1. Sn5Ge10Pb (No. 156), (0001)-plane biaxial strain: +2%: PET-OMat-S (machine-learned potential) volume 29.9 Å³/atom
2. C2H3N (No. 14), P = 1.5 GPa: PET-OMAD-S+D3(BJ) (machine-learned potential) volume 8.4 Å³/atom; vs expt.: C2H3N (P21/c) at ambient pressure: volume 9.72 Å³/atom (293 K, diffraction)